Calculated properties

Compound; Symmetry; System; Method; Remark; Result; measured
ordered NiGe0.5Si0.5; P2_1; (001) facet, 9.2 Å film; DFT-PBE; -; work function 4.6 eV; -
TaVO5; P2_1/m; nitrogen at the oxygen position (N_O) (site 2 of 5), 10% N; SCAN; -; "net spin moment of the cell 1 μB; largest spin moment on one atom 0.513 μB"; -
Fe2PtPd; P4/mmm; (110) facet, 5.8 Å film; PET-OMat-S (machine-learned potential); -; surface energy 2.0 J/m²; -
fluorite-type CoSi2; Fm-3m; (111) surface, 9.2 Å film; DFT-PBE; doubtful: it includes the strain energy of another functional's geometry; surface energy 1.6 J/m²; -
TiWPd2Si4; P4/mmm; Cu substituting for Pd (14-fold site), 1 in 8; DFT-PBEsol; -; substitution energy 0.9 eV; -
TiFe; -; (110) film, about 8 Å thick, with Os for the outermost Fe; DFT-r2SCAN; -; density of states within about 0.2 eV of the Fermi level 0.707 states/eV per atom; -
Ti3Ni3GeSi2; P-6; -; MACE-MPA-0 (machine-learned potential); -; bulk modulus 167 GPa; -
Ti2Pd3Si2; R3m; tungsten at the titanium position (WTi) (11-fold site), 1 in 8; DFT-PBEsol; -; substitution energy 3.0 eV; -
In3AsSb2; P-3m1; -; SevenNet-0 (machine-learned potential); -; volume 27 Å³ per atom; -
InGaAlAs3; Imm2; -; DFT-PBE; -; hole mass (harmonic mean over directions) 0.095 m_e; -
ruthenium ditelluride; Pa-3; -; DFT-PBE; -; volume 22 Å³ per atom; volume = 21.75 Å³/atom (diffraction)
InGaZnO4; R3m; -; PBE+D3; doubtful: it includes the strain energy of another functional's geometry; formation energy -1.7 eV per atom; -